DFT results

CrMn₂GeS₆ (space group R3) by r2SCAN+rVV10 => N(E) within ~0.2 eV of EF 0.276 states/eV per atom, spin polarisation of the electronic states near the Fermi level 41.19 %, maximum local spin moment 3.892 μB
MnCrW₂ (space group Fm-3m), at the lattice parameters of V₂CrMn by WC => net magnetic moment μ 0.00 μB per atom
PbZrO3 (space group R-3) by HSE (remark: doubtful: it relaxed to a cell whose proportions differ from the given one's by over 8%) => calculated bandgap 4.04 eV
Al₂Rh₃Mo (space group P4/mmm), -0.75% uniaxial strain parallel to [001] by HSE => calculated bandgap 0.00 eV
TiPbAs₂O₈ (space group C2/m), at the lattice parameters of BaTiAs₂O₈ by HSE06+BSE => median optical transition energy 6.485 eV
C₈H₆Br₄ (space group P-1) by r2SCAN+D3(BJ) (remark: doubtful) => harmonic mean of the directional hole effective masses 2.278 m_e
Ba2PbMnO6 (space group P-3m1), spins parallel by SCAN0 => calculated bandgap 3.96 eV
cubic perovskite ZrBaO₃, biaxially strained by -3% in the (110) plane, cell otherwise fixed by vdW-DF-C09 => conduction-band effective mass 0.44 m_e
RhK₃ClF₅ (space group Cm) by HSE => mean distance between the K site and its first-shell neighbors 2.672 angstrom
SrCd3Au4 (space group P3m1) by MS-PBEl => N(E) within ~0.2 eV of EF 0.395 states/eV per atom
Fe₃CrHf₄ (space group P4/mmm) by PET-OMat-S (machine-learned potential) => C44 63.44 GPa, Poisson's ratio from the Hill-averaged bulk and shear moduli 0.284, isotropic aggregate VP 4.536 km/s, transverse sound velocity vt of the polycrystalline aggregate 2.491 km/s, Debye temperature from elastic constants 329.7 K
L10 FeNi (space group P4/mmm), at 2 GPa by EAM (force field) => average volume per atom 10.3 Å³/atom; vs experiment: FeNi (P4/mmm) at ambient pressure: volume = 11.49 Å³/atom (diffraction)